crystal, symmetry, system, functional, remark, result, measured
AlB2-type VB2, P6/mmm, -, DFT (PBE), -, volume per atom 7.9 Å³ per atom, "volume = 7.93 Å³/atom (295 K, diffraction)"
Mg4ZnCdO6, Pm, ε_biax = -1% in the (001) plane, DFT (r2SCAN), doubtful, orientationally averaged effective hole mass (harmonic average) 1.529 m_0, -
3R-copper indium oxide, -, -, DFT (PBE), without LO-TO splitting, highest optical phonon frequency at Γ 626 cm^-1, "highest zone-centre phonon = 678 cm⁻¹ (3-layer polytype, powder, Raman)"
YFeNb2O8, P2/c, -, PBE+U, -, E_form -2.99 eV atom⁻¹, -
ordered Rb0.5K0.5CdF3, Fm-3m, -, DFT (r2SCAN), -, computed electronic band gap 3.85 eV, -
ReMoS4, -, "2D slab, +1.6% in-plane uniaxial strain perpendicular to the shortest lattice vector", DFT (r2SCAN), -, work function φ 4.66 eV, -
yttrium orthoniobate (YNbO4), P2/c, "under biaxial strain of +2% in the (010) plane, other dimensions fixed", DFT (PBEsol), without LO-TO splitting, highest optical phonon frequency at Γ 770 cm^-1, "unstrained YNbO4 (M fergusonite (monoclinic), C2/c): highest zone-centre phonon = 832 cm⁻¹ (Raman-active modes only, Raman spectroscopy)"
Ta5Ti2Ru7, P4/mmm, ε_biax = +1.5% in the (001) plane, DFT (PBE), -, electronic density of states near the Fermi level (within about 0.4 eV) 0.896 states/eV per atom, -
Ca2SiCO6, R32, -, DFT (LDA), doubtful: it includes the strain energy of another functional's geometry, E_form -2.73 eV atom⁻¹, -
ordered Mg0.5Zn0.5Te, P3m1, ε_biax = -1.6% in the (0001) plane, HSE03, -, computed minimum direct energy gap 2.110 eV, -
ordered Ga0.25Al0.75N, Pm, "Pm site ordering, fraction of unlike pairs = 42%", DFT (PBEsol), -, volume per atom 10.7 Å³ per atom, -
spinel Mg2VO4, -, shear strain of +3.6% between the [001] and [110] directions, MACE-MPA-0 (machine-learned potential), -, E_strain 3.836 meV per atom; σ_shear 3.145 GPa, -
LiTi2Te4, Fd-3m, -, DFT (PBEsol), -, magnetic moment per atom 0.13 μB per atom, -
HfNbV2O8, P2, -, DFT (PBE), -, magnetic moment per atom 0.25 μB per atom, -
LaScAl2O6, P-3m1, "under biaxial strain of +1% in the (10-10) plane, other dimensions fixed", PBE0, -, computed minimum direct energy gap 6.060 eV, -
NbW6, C2/m, ε_biax = +2% in the (001) plane, WC, -, electronic density of states near the Fermi level (within about 0.2 eV) 0.383 states/eV per atom, -
ordered Cd0.25Zn0.75S0.5Se0.5, R3m, -, DFT (r2SCAN), -, static dielectric constant 9.3, -
bismuth monophosphide (BiP), R3m, -, PET-OMat-S (machine-learned potential), -, lowest zone-center optical phonon frequency (negative if imaginary) 160.5 cm^-1, -
ω-elemental tantalum, -, -, EAM (force field), -, C11 260.9 GPa; C12 162.9 GPa; C13 82.38 GPa; C33 373.6 GPa; C44 -20.34 GPa, -
SnAs, Fm-3m, on the lattice of SnP, DFT (PBEsol), -, bulk modulus B_0 118 GPa, -
aluminum trifluoride (AlF3), Pm-3m, "under biaxial strain of +2% in the (001) plane, other dimensions fixed", DFT (PBEsol), -, electron effective mass 0.54 m_0, -
Ti3TaSi4, Pmmm, -, PW91, -, volume per atom 15.0 Å³ per atom, -
CuHgCl4, P-4m2, -, DFT (r2SCAN), -, largest atomic spin magnetic moment 0.566 μ_B, -
NaSb, P4/mmm, -, DFT (PBEsol), -, lowest zone-center optical phonon frequency (negative if imaginary) 112.8 cm^-1, -
ordered Nb4CrSn1.5Si1.5, Fmm2, -, DFT (PBE), -, E_form -0.27 eV atom⁻¹, -
magnesium germanium diarsenide (MgGeAs2), Pna2_1, -, DFT (PBE), -, E_form -0.27 eV atom⁻¹, -
cubic rhenium(VI) oxide, -, uniaxial strain ∥ [001]: +2%, DFT (PBE), doubtful, electronic density of states near the Fermi level (within about 0.2 eV) 0.230 states/eV per atom, -
Ba3IrMn2O9, R3m, -3% biaxial strain in the (0001) plane, MACE-MPA-0 (machine-learned potential), -, volume per atom 13.7 Å³ per atom, -
HfTaNb2N4, P2/m, at 2.5 GPa, SCAN, -, electronic density of states near the Fermi level (within about 0.2 eV) 0.368 states/eV per atom, -
WNbGe2Si2, P4mm, -, PET-MAD-S 1.6 (machine-learned potential), -, arithmetic mean of the Voigt and Reuss shear moduli 147.2 GPa; VRH Young's modulus 340.7 GPa; C11 297.2 GPa; C12 91.95 GPa; C13 78.42 GPa; C33 409.8 GPa, -
ReO3-type molybdic oxide, Pm-3m, -, HSEsol, "doubtful: the step to a band edge, which was taken from another method's bands, may not hold here", computed electronic band gap 0.75 eV, "MoO3 (Pnma): band gap = 2.8 eV (powder, diffuse reflectance)"
EuCo2Al9, P6/mmm, -, PET-OMat-S (machine-learned potential), -, volume per atom 17.4 Å³ per atom, "volume = 17.40 Å³/atom (293 K, diffraction)"